## Al4GaY5(101) (P4/mmm, no. 123), 10.5 Å film
r²SCAN results
E_vac − EF: 3.4 eV

## IGZO (R3m, no. 160), Ta_Zn, 1 in 4
WC results
calculated largest energy gap near the Fermi level: 1.138 eV
calculated highest occupied to lowest unoccupied eigenvalue gap: 0.000 eV
experiment: undoped InGaZnO4 (R-3m): band gap 3.27 eV (powder, optical gap)